Calculated properties

crystal & symmetry & system & measured & theory & result \\
\hline
rock salt RbI & - & - & volume 49.21 Å³/atom (diffraction) & vdW-DF-cx & average volume per atom 49.4 Å³/atom \\
rock salt SnTe & - & - & band gap 0.2 eV & r2SCAN+rVV10, corrected for spin-orbit coupling & calculated energy band gap 0.16 eV \\
α-Sm & - & - & a = 3.621, c = 26.25 Å (9R, hexagonal axes) & optB86b-vdW & unit-cell edge length a 3.599 Å; lattice parameter c 25.975 Å \\
NaBH4 & P42/nmc & - & - & revPBE & G_iso 7.11 GPa; isotropic modulus of elasticity E 18.4 GPa; aggregate Poisson's ratio 0.295 \\
B2 HfCo & Pm-3m & - & volume 15.84 Å³/atom (diffraction) & BLYP & average volume per atom 16.4 Å³/atom \\
KEuPSe4 & P21/m & - & - & PBE+D3 & Eu spin moment 6.75 μ_B \\
BeTe & F-43m & - & a = 5.626 Å (sphalerite, 298 K) & HSE06+D3 & unit-cell edge length a 5.542 Å \\
ferroelectric LiTaO3 & R3c & on the r2SCAN structure & smallest direct gap 4.9 eV (298 K) & r2SCAN0 & calculated direct gap Eg^dir 6.54 eV \\
CsBa2SnS4Cl & P21/c & after r2SCAN+rVV10 structural relaxation & - & r2SCAN0 & calculated direct gap Eg^dir 4.77 eV \\
LaCuOTe & P4/nmm & - & - & r2SCANh & formation energy from the elements -2.15 eV atom⁻¹ \\
1T-CrTe2 & P-3m1 & - & saturation moment per atom 0.7 μB (magnetisation) & rev-vdW-DF2 & magnetic moment per atom 0.81 μB per atom \\
CsCdAuS2 & Cmme & - & volume 27.93 Å³/atom (diffraction) & r2SCAN-L & average volume per atom 28.8 Å³/atom \\
CsSbS2 & P21/c & after r2SCAN+rVV10 structural relaxation & - & DD-r2SCANH with spin-orbit coupling & calculated direct gap Eg^dir 3.32 eV \\
CsLaP4O12 & P21 & - & - & MS2 & unit-cell edge length a 7.247 Å; unit-cell edge length b 9.332 Å; lattice parameter c 8.865 Å; β 99.49 deg \\
rock salt SmS & Fm-3m & 4f electrons treated as valence & volume 23.15 Å³/atom (diffraction) & DFT-LDA & average volume per atom 22.3 Å³/atom \\
cubic CdTe & - & after r2SCAN+rVV10 structural relaxation & band gap 1.44 eV (β, 300 K) & G₀W₀@PBE & calculated direct gap Eg^dir 1.48 eV \\